Computed values

ordered Hf0.6Zr0.4N (R-3m, #166), neutral Zr vacancy, 30 atoms/cell
functional: r2SCAN+SOC
density of electronic states g(E) within roughly 0.4 eV on either side of the Fermi level: 0.261 states/eV per atom

hexagonal La2O3 (P-3m1), (0001) surface, 6.0 Å film
functional: HSE06@PBE
calculated band gap: 5.43 eV
experiment: bulk La2O3 (P-3m1): band gap = 5.4 eV (single crystal, optical absorption edge)

SiTeS (I212121, #24)
functional: DFT-PBE
m_h* (harmonic average over directions): 0.762 m_e
Hill-averaged shear modulus G_H: 13.54 GPa
E_VRH: 32.63 GPa
maximum zone-centre vibrational frequency of the computational cell: 486.3 1/cm
excess enthalpy over a mechanical mixture of I-42d SiS2 and I-42d SiTe2: 30.97 meV per atom
ν_H: 0.205

Pt2Ni2Pd (Cm, #8)
functional: rSCAN
net spin moment: 0.57 μB per atom

RuCoAl2 (P4/mmm)
functional: DFT-PBE
density of electronic states g(E) within roughly 0.2 eV on either side of the Fermi level: 0.539 states/eV per atom
average Fermi velocity: 4.095 10⁵ m/s

TaNbVC2N (Pm, #6)
functional: DFT-PBE
remark: doubtful: it includes the strain energy of another functional's geometry
formation energy: -0.36 eV atom⁻¹

Ca2SbCl (11-20) (P3m1, #156), t_film = 9.2 Å
functional: DFT (LDA)
valence band maximum below the vacuum level: 4.22 eV

AuGa (001) (Pnma, #62), t_film = 12.7 Å
functional: rVV10
density of electronic states g(E) within roughly 0.2 eV on either side of the Fermi level: 0.346 states/eV per atom

ordered Ta0.5Nb0.5WMo (Amm2, #38)
functional: DFT-PBEsol
density of electronic states g(E) within roughly 0.2 eV on either side of the Fermi level: 0.479 states/eV per atom

LaIrSi3 (I4mm, #107)
functional: DFT-PBE
density of electronic states g(E) within roughly 0.2 eV on either side of the Fermi level: 0.309 states/eV per atom

SnHfO4 (I41md), (110) surface, 9.7 Å film
functional: DFT (r2SCAN)
calculated E_g^dir: 3.030 eV

hexagonal FeSe (10-10), t_film = 13.3 Å
functional: DFT-PBE
surface energy σ: 0.57 J m⁻²

Hf4AlN3 (P63/mmc, #194), Al-site Si, Si doping level: 25%
functional: PBE+rVV10L
density of electronic states g(E) within roughly 0.4 eV on either side of the Fermi level: 0.270 states/eV per atom

Sn3Si8Ge (P31m), neutral Ge-on-Si antisite (next to 1 Ge, 2 Si and 1 Sn), 36-atom cell, from the pure elements
functional: DFT-PBEsol
E_form: -0.12 eV

HfSSe (P3m1, #156), S-site Br, 1-in-9 replacement
functional: PBE+D3(BJ)
lattice parameter a: 3.652 Å
c-axis length: 6.001 Å
⟨d_NN⟩ (dopant site, 3-fold coordination): 2.784 Å
lattice volume change on a per-atom basis: 0.978 %

CeOS (P3m1, #156)
functional: PBE+D3(BJ)
incompressibility: 62 GPa

Hf3SSe5 (Cm, #8), 2D slab, 3 layers thick
functional: PET-OMAD-S+D3(BJ) (machine-learned potential)
cleaving energy: 0.75 J m⁻²

MnAs (001) (Pnma, #62), t_film = 8.9 Å
functional: DFT-PBEsol
net spin moment: 1.02 μB per atom

MgIn2Sb (010) (Cm, #8), t_film = 8.2 Å
functional: PBE+D3(BJ)
calculated band gap: 0.00 eV

Cd3ZnTe4 (Cm), (010) surface, 6.8 Å film
functional: DFT-PBEsol
valence band maximum below the vacuum level: 5.46 eV

ordered Mg0.8Zn0.2O (100) (C2/m, #12), t_film = 8.6 Å
functional: SCAN
conduction band minimum below the vacuum level: 4.10 eV

InAlAsBi (Pmm2, #25)
functional: PET-OMat-S (machine-learned potential)
volume per atom: 31.3 Å3/atom

RuNiAl2 (110) (P4/mmm, #123), t_film = 8.4 Å
functional: DFT-PBEsol
work function: 4.88 eV

HfZr3NbN5 (Imm2, #44)
functional: MACE-MPA-0 (machine-learned potential)
incompressibility: 265 GPa

CoAuIn2 (Cmmm, #65)
functional: DFT (r2SCAN)
remark: doubtful: it includes the strain energy of another functional's geometry
formation energy: -0.03 eV atom⁻¹

FeCo3 (Pm-3m), (111) surface, 4.0 Å film
functional: DFT (LDA)
density of electronic states g(E) within roughly 0.2 eV on either side of the Fermi level: 1.356 states/eV per atom
spin polarisation near the Fermi level: -76.56 %
largest on-site spin moment: 2.827 μB

Ba2SrPt3Sb3 (10-10) (R32, #155), t_film = 9.1 Å
functional: DFT (r2SCAN)
remark: doubtful: it includes the strain energy of another functional's geometry
surface energy σ: 0.72 J m⁻²

Ge2Sb2Te5 (Cm)
functional: SevenNet-0 (machine-learned potential)
volume per atom: 32.6 Å3/atom

NaLiTiMoO6 (R3, #146)
functional: DFT-PBEsol
conduction-band effective mass: 1.38 m_e

SiSe2, 2D slab
functional: hybrid DFT (HSE06)
valence band maximum below the vacuum level: 6.64 eV

ordered PbS0.5Se0.5 (11-20) (R-3m, #166), t_film = 6.5 Å
functional: DFT (LDA)
remark: doubtful: it includes the strain energy of another functional's geometry
surface energy σ: 0.77 J m⁻²

ordered Si0.5Ge0.3Sn0.2 (R3m, #160), Sn-site Sb (next to 4 Si), Sb doping level: 25%
functional: DFT-PBEsol
density of electronic states g(E) within roughly 0.4 eV on either side of the Fermi level: 0.222 states/eV per atom